DFT results

PbGeCSi (R3m, rhombohedral), neutral point defect V_C, 28-atom cell, chemical potentials of the pure elements
functional: LDA
remark: doubtful: it includes the strain energy of another functional's geometry
formation energy: -1.22 eV

ordered Ge0.5Si0.5O2(100) (P-421m, tetragonal), thickness t = 4.3 Å
functional: GGA-PBE
valence band maximum below the vacuum level: 8.45 eV

Ga3PAsSb (P3m1), Sn substituting for Sb, 1 in 4
functional: HSEsol
remark: doubtful
total magnetic moment per cell: 0.012 μB
largest single-site spin moment (m_max): 0.003 μB

NbTiN2 (P4/mmm, tetragonal)
functional: LDA
unit-cell parameter a: 3.027 angstrom
lattice parameter c: 4.270 angstrom
mass per unit volume: 7.163 g/cm3
mean distance to the closest neighbouring atom: 2.135 angstrom
N–neighbour distance averaged over the 6 closest atoms: 2.139 angstrom

zinc-blende Si0.5Ge0.5(110), d_slab = 13.9 Å, hydrogen termination
functional: LDA
surface energy referenced to the bulk and molecular H2: 0.193 J/m2

RuCuAl4 (R-3m), Ge substituting for Al (4-fold site), 1 in 16
functional: GGA-PBEsol
substitutional energy: -0.03 eV

YNbSe4 (P2/m), sheet, 1 layer
functional: PBE+D3(BJ)
electron work function: 5.69 eV

ordered In0.6Al0.4P0.4As0.6 (R3m, rhombohedral)
functional: GGA-PBEsol
remark: without LO-TO splitting
highest Γ-point phonon frequency: 434 cm⁻¹

CuPt(11-20) (P-6m2, hexagonal), thickness t = 8.2 Å
functional: optB88-vdW
calculated VBM–CBM gap: 0.00 eV

indium(I) iodide (InI) (Cmcm, orthorhombic), (001)-oriented surface, thickness t = 11.7 Å
functional: PET-OMAD-S (machine-learned potential)
E_surf: 0.19 J/m2

ordered MgTe0.5S0.5 (P4/mmm, tetragonal)
functional: PET-OMAD-S (machine-learned potential)
mixing energy relative to MgTe and MgS in the Fm-3m structure: 136.2 meV atom⁻¹

Li2AgSn (Fm-3m), (110) surface, 8.9 Å film
functional: LDA
remark: doubtful
shortest interatomic contact: 2.771 angstrom

AuCu3-type Sn3Y(111) (Pm-3m, cubic), thickness t = 5.4 Å
functional: GGA-PBE
electron work function: 3.92 eV

ordered Zr0.5Ti0.5Ge (P-6m2, hexagonal)
functional: GGA-PBE
unit-cell parameter a: 3.962 angstrom
lattice parameter c: 5.610 angstrom
mass per unit volume: 6.193 g/cm3
mean distance to the closest neighbouring atom: 2.652 angstrom
shortest interatomic contact: 2.620 angstrom

SbVC2 (R3m, rhombohedral), sheet, 3L
functional: SCAN
remark: doubtful
conduction band minimum below the vacuum level: 5.73 eV

GaB5As6 (Pmm2, orthorhombic), neutral point defect B_As (site 3 of 4), 24-atom cell, chemical potentials of the pure elements
functional: PET-OMat-S (machine-learned potential)
formation energy: 2.30 eV

θ-tantalum nitride (P-6m2, hexagonal)
functional: MACE-MPA-0 (machine-learned potential)
K0: 404 GPa
lab value: bulk modulus 351 GPa (powder, in situ high-pressure X-ray diffraction)

RhThSi3 (I4mm, tetragonal), point defect Zn_Si (4-fold site), 1 of 15 replaced
functional: r²SCAN
substitutional energy: 0.26 eV

zinc metastannate (ZnSnO3) (C2/m, monoclinic), (100)-oriented surface, thickness t = 12.6 Å
functional: RPBE
valence band maximum below the vacuum level: 6.00 eV

ordered AlP0.5As0.5 (Cm, monoclinic), point defect Ge_As (site 2 of 2), 1 of 12 replaced
functional: PBE+D3(BJ)
calculated largest energy gap near the Fermi level: 1.092 eV
calculated energy of the lowest unoccupied state relative to the highest occupied state: 0.000 eV

MoSeTe (Pm, monoclinic), sheet, layer number N = 1
functional: PBE+D3(BJ)
cleavage energy Ecl: 0.50 J/m2

Ge3C5 (P-43m, cubic), point defect Si_Ge, 1 of 24 replaced
functional: PBE0@PBE
calculated largest energy gap near the Fermi level: 2.569 eV
calculated energy of the lowest unoccupied state relative to the highest occupied state: 2.569 eV

NiPdFeMn(110) (Pmm2, orthorhombic), thickness t = 8.5 Å
functional: GGA-PBEsol
net spin moment: 1.94 μB/atom

lutetium oxyfluoride (LuOF) (R-3m, rhombohedral), (0001)-oriented surface, thickness t = 6.2 Å
functional: GGA-PBEsol
conduction band minimum below the vacuum level: 2.10 eV